DFT results

crystal	symmetry	case	functional	remark	atomic volume [Å3/atom]	measured
GeHF3	P63	at 8 GPa	DFT (LDA)	-	9.4	-
Zr2MnCu	Immm	-	MACE-MPA-0 (machine-learned potential)	-	17.0	-
Mn6CN2	P-31m	at 5 GPa	DFT-HSE06	doubtful	11.0	-
Sr3V2O8	C2/m	-	DFT-PBEsol	doubtful: it relaxed to a cell whose proportions differ from the given one's by over 8%	13.9	Sr3V2O8 (R-3m): volume = 14.10 Å³/atom (diffraction)
AuPd2CuSn2	P3m1	+1% uniaxial strain along [1-100]	DFT-r2SCAN	-	17.0	-
SrMg2Cd6	Immm	-	DFT-r2SCAN	-	24.2	-
VSe2	P-3m1	no spin	rev-vdW-DF2	-	19.6	-
K2GeBr6	I4/m	-	DFT-PBEsol	-	30.1	-
Nb5W2	R-3m	-	DFT-PBEsol	-	16.9	-
MnPtFe4	Cmmm	-	DFT-r2SCAN	-	13.0	-
ordered Hf0.5Ti1.5N	P4mm	-	DFT-r2SCAN	-	13.0	-
Ac2O3	P-3m1	-	OFR2	-	17.9	volume = 18.16 Å³/atom (diffraction)
Mn4RhPt	F-43m	-	PET-OMat-S (machine-learned potential)	not the ground state	12.4	-
Na2Al2As3	P21/c	-	PET-MAD-S 1.6 (machine-learned potential)	-	22.8	volume = 22.70 Å³/atom (diffraction)
RuCo4Al5	Cmmm	-0.8% biaxial strain in the (001) plane	DFT-PBEsol	-	11.6	-
Fe9Co2Pd	P4/mmm	-	DFT-PBEsol	-	11.4	-